At the GGA-PBEsol level, CaMn2NAs (Cmcm) (remark: not the ground state) shows a K0 of 150 GPa.
According to GGA-PBEsol, Ag2ZnIn2Se4S (Cm) has a mean bond length between the Ag site and its 4 nearest neighbours of 2.576 Å.
At the r²SCAN level, NaCl-type indium monoselenide (+0.75% biaxial strain in the (001) plane) shows a lowest zone-center optical phonon frequency (negative if imaginary) of 81.21 cm-1.
According to MS2, half-Heusler LiAlSn (F-43m) (remark: doubtful: the gap is so narrow that the bands may be inverted) has a mh* (harmonic average over directions) of 0.132 m0.
At the GGA-PBEsol level, LaYSbTe (R3m) shows a Debye temperature from elastic wave velocities of 239.6 K.
At the DFT-LDA level, Sn6O (P-31m) shows a N(E) within ~0.2 eV of EF of 0.573 states/eV per atom.
At the optPBE-vdW level, Ir2InGa (P4/mmm) shows a volume of 15.9 Å³/atom.
When N2 (Pa-3) at ambient pressure is measured, the highest zone-centre phonon is 2328 cm⁻¹ (Raman). At the rev-vdW-DF2 level, nitrogen (N) (P63/mmc) (at 1.5 GPa) (remark: without LO-TO splitting) shows a top zone-centre optical mode of 2344 cm-1.
According to HSE, YPdHgGe2 (I-4m2) has a calculated bandgap energy of 0.00 eV.
At the PET-MAD-S 1.6 (machine-learned potential) level, Au7Sn (Fm-3m) shows a volume of 18.4 Å³/atom.
At the Stillinger-Weber (force field) level, Hg4STe3 (Cm) shows a K0 of 47 GPa.
According to DFT-LDA, In6NPSb4 (Pmm2) has a N(E) within ~0.4 eV of EF of 0.134 states/eV per atom.
At the GGA-PBEsol level, Hf2CS (R-3m) shows an electrical resistivity at 300 K of 29.7 μΩ-cm.
According to GGA-PBEsol, Ag2NiSi (P63/mmc) has a formation energy from the elements of -0.02 eV per atom.
According to HISS, MnNi5 (Cmmm) (+1.12% shear strain between [100] and [010]) has a calculated bandgap energy of 0.00 eV.
According to r²SCAN, TiV (Pm-3m) (remark: not the ground state; doubtful) has a formation energy from the elements of 0.16 eV per atom.
At the HSE level, Ta5Rh (P4/mmm) (+2% biaxial strain in the (001) plane, other dimensions held) (remark: without LO-TO splitting) shows a top zone-centre optical mode of 181 cm-1.
According to SOGGA, In3AlN4 (R3m) (remark: doubtful: the gap is so narrow that the bands may be crossed or inverted) has a calculated bandgap energy of 0.06 eV.
According to PET-OMAD-S (machine-learned potential), Hg4LaCd (P4/mmm) (remark: without LO-TO splitting) has a top zone-centre optical mode of 105 cm-1.
According to PBEsol+D3(BJ), monoclinic CaGe2O5 has a calculated bandgap energy of 2.64 eV.
According to HSE, Mg6AlSn (P4/mmm) has a formation energy from the elements of -0.07 eV per atom.
According to HSE, Mn4Zn3GaGe4 (Amm2) has a magnetic moment of 1.29 Bohr magnetons per atom.
At the TM level, Ni3AgN (Pm-3m) shows a calculated bandgap energy of 0.00 eV.
When unstrained SnS2 (CdI2 type (C6), P-3m1) is measured, the smallest direct gap is 2.88 eV (direct transition, optical absorption). According to GGA-PBEsol, SnS2 (R-3m) (+1.6% biaxial strain in the (0001) plane) has a calculated direct band gap of 1.472 eV.